Calculated properties

palmierite-type Ba3Nb2O8 / r2SCAN / cell volume per atom: 17.4 Å³ per atom; vs experimental value: volume = 17.29 Å³/atom (diffraction)
Pb4SnS4Te (R3m) / PBEsol / formation energy from the elements: -0.49 eV atom⁻¹
Zr2VCr2N5 (R3m) / PBEsol / theoretical density: 6.933 g/cm^3 / nearest-neighbor distance averaged over all atoms: 2.103 angstrom / a: 3.081 angstrom / c lattice constant: 35.61 angstrom / average of the 6 shortest interatomic distances from the Zr site: 2.223 angstrom
Fe3CoSi4 (R3) / r2SCAN (remark: doubtful) / C44: 127.2 GPa / Hill-averaged Poisson ratio: 0.265 / longitudinal sound speed in the polycrystalline material: 7.708 km/s / v_t (polycrystal): 4.361 km/s / Debye temperature (elastic): 653.2 K
BaFeCoP2 (F222) / r2SCAN+rVV10 (remark: doubtful: it includes the strain energy of another functional's geometry) / formation energy from the elements: -0.84 eV atom⁻¹
FeGeAl (I4mm) / LDA / atomic orbital magnetic moment (most magnetic element): 0.031 μ_B
CsBrF2 (R-3m) / SCAN / computed minimum direct band gap: 3.749 eV
Ti2Ir5Mn (Amm2) / BEEF-vdW / computed band gap: 0.00 eV